Calculations on BiK2OF5 (I4mm, tetragonal) with HSE06 hybrid DFT (remark: doubtful: two programs disagree under PBEsol) yield a c-axis length of 9.810 angstrom and a mean bond length between the K site and its 12 nearest neighbours of 3.207 angstrom. With HSE06 hybrid DFT, we obtain for InNaLi2Cl6 (R3, rhombohedral) (-1.6% isotropic strain within the (10-10) plane) a c-axis length of 17.80 angstrom, a crystallographic density D_x of 2.754 g/cm3, a ⟨d_NN⟩ of 2.508 angstrom, a shortest Na nearest-neighbour distance of 2.690 angstrom, a longest Na–neighbour distance in the first coordination sphere of 2.908 angstrom and an out-of-plane strain normal to (10-10) of 1.390 %. With r2SCAN meta-GGA, we obtain for IrNaF6 (R-3, rhombohedral) (uniaxially strained by +1.5% along [1-100]) (remark: doubtful: two programs disagree under PBEsol) a c-axis length of 14.82 angstrom. Experimentally, unstrained IrNaF6 (R-3) has a = 5.37, c = 14.7 Å (powder XRD). Calculations on Co2BaF6 (P-31m, trigonal) (uniaxially strained by +0.8% along [11-20]) with HSE06 hybrid DFT yield a c-axis length of 5.528 angstrom, a crystallographic density D_x of 4.294 g/cm3, a ⟨d_NN⟩ of 2.114 angstrom, a shortest Co nearest-neighbour distance of 2.052 angstrom, a longest Co–neighbour distance in the first coordination sphere of 2.059 angstrom and an avg. transverse strain ε_T of -0.310 %. With DFT (PBEsol), we obtain for CuNa2RbO2 (I4mm, tetragonal) (remark: doubtful) a c-axis length of 10.42 angstrom. With r2SCAN meta-GGA, we obtain for CsCO3 (R-3c, rhombohedral) (remark: doubtful) a c-axis length of 22.88 angstrom. Calculations on AuSO4 (I-4, tetragonal) with r2SCAN meta-GGA (remark: doubtful) yield a c-axis length of 4.457 angstrom. Calculations on Zr2BiNaO6 (R3, rhombohedral) with HSE06 hybrid DFT (remark: doubtful: two programs disagree under PBEsol) yield a c-axis length of 14.42 angstrom. With r2SCAN meta-GGA, we obtain for CaCuO2 (P4/mmm) (+2% biaxial strain in the (100) plane) a c-axis length of 3.227 angstrom, a crystallographic density D_x of 4.709 g/cm3, a ⟨d_NN⟩ of 2.059 angstrom, a shortest Cu nearest-neighbour distance of 1.895 angstrom, a longest Cu–neighbour distance in the first coordination sphere of 1.955 angstrom and an out-of-plane strain normal to (100) of -1.124 %. Measurements on unstrained CaCuO2 (tetragonal, P4/mmm) find a = 3.85, c = 3.16 Å. With r2SCAN meta-GGA, we obtain for Co4Mn3Ge (I4/mmm, tetragonal) (-0.8% isotropic strain within the (100) plane) a c-axis length of 11.30 angstrom, a crystallographic density D_x of 8.645 g/cm3, a ⟨d_NN⟩ of 2.439 angstrom, a shortest Co nearest-neighbour distance of 2.432 angstrom, a longest Co–neighbour distance in the first coordination sphere of 2.468 angstrom and an out-of-plane strain normal to (100) of 0.494 %. Calculations on Al4NiCuRh6 (I4/mmm, tetragonal) (-0.75% isotropic strain within the (100) plane) with r2SCAN meta-GGA yield a c-axis length of 17.58 angstrom, a crystallographic density D_x of 9.111 g/cm3, a ⟨d_NN⟩ of 2.529 angstrom, a shortest Cu nearest-neighbour distance of 2.549 angstrom, a longest Cu–neighbour distance in the first coordination sphere of 2.965 angstrom and an out-of-plane strain normal to (100) of 0.554 %. Calculations on GaCu2BS4 (I-4, tetragonal) (uniaxially strained by +3% along [100]) with HSE06 hybrid DFT yield a c-axis length of 9.697 angstrom, a crystallographic density D_x of 4.186 g/cm3, a ⟨d_NN⟩ of 2.083 angstrom, a shortest Ga nearest-neighbour distance of 2.289 angstrom, a longest Ga–neighbour distance in the first coordination sphere of 2.294 angstrom and an avg. transverse strain ε_T of -0.984 %.